- Cs$_4$RbCuO$_2$Te (space group P4/mmm, No. 123), applied [110]–[001] shear of +2.25%: HSE06 (remark: without LO-TO splitting) highest zone-center phonon frequency 603 cm-1
- Sn$_6$PbSi$_3$ (space group R3m, No. 160): PBEsol (remark: without LO-TO splitting) highest zone-center phonon frequency 321 cm-1
- ScGa2N3 (space group Imm2): PBEsol (remark: without LO-TO splitting) highest zone-center phonon frequency 636 cm-1
- ordered MgS$_{0.2}$Se$_{0.8}$ (space group I4/mmm, No. 139): MACE-MPA-0 (machine-learned potential) (remark: without LO-TO splitting) highest zone-center phonon frequency 345 cm-1
- cesium hexafluoroaurate(V) (CsAuF$_6$) (space group R$\bar{3}$m, No. 166), +1% biaxial strain parallel to (0001): PBEsol (remark: without LO-TO splitting) highest zone-center phonon frequency 614 cm-1; vs measured: unstrained CsAuF6 (R-3): highest zone-centre phonon 640 cm⁻¹ (powder, infrared absorption)
- BAl$_6$Sb$_6$As (space group R3m, No. 160): r²SCAN (remark: without LO-TO splitting) highest zone-center phonon frequency 535 cm-1
- RuNO2F6 (space group Cmmm): r2SCAN+D3(BJ) (remark: without LO-TO splitting) highest zone-center phonon frequency 2451 cm-1
- CdHgZn$_2$Te$_4$ (space group Cm, No. 8), +2% axial strain in the [100] direction: r²SCAN (remark: without LO-TO splitting) highest zone-center phonon frequency 170 cm-1
- InSiS$_3$ (space group P$\bar{3}$1m, No. 162): PET-MAD-S 1.6+D3(BJ) (machine-learned potential) (remark: without LO-TO splitting) highest zone-center phonon frequency 611 cm-1
- magnesium orthovanadate (Mg$_3$V$_2$O$_8$) (space group Cmce, No. 64), -0.5% biaxial strain parallel to (001): PBEsol (remark: without LO-TO splitting) highest zone-center phonon frequency 915 cm-1
- Mg$_2$Al$_2$Se$_3$Te$_2$ (space group P$\bar{3}$m1, No. 164): LDA+U (remark: without LO-TO splitting) highest zone-center phonon frequency 462 cm-1
- WPtAg (space group P4/nmm, No. 129): PBEsol (remark: without LO-TO splitting) highest zone-center phonon frequency 220 cm-1
- SrTaP2O8 (space group C2/m): PBEsol (remark: without LO-TO splitting) highest zone-center phonon frequency 1174 cm-1
- InAl$_2$SbAs$_2$ (space group Cm, No. 8): PET-OMat-S (machine-learned potential) (remark: without LO-TO splitting) highest zone-center phonon frequency 337 cm-1
- SnFBr (space group C2/m, No. 12), pressurized to 4 GPa: rVV10 (remark: without LO-TO splitting) highest zone-center phonon frequency 264 cm-1
- MgAg2GeSe4 (space group I-4): HSE06 (remark: without LO-TO splitting) highest zone-center phonon frequency 277 cm-1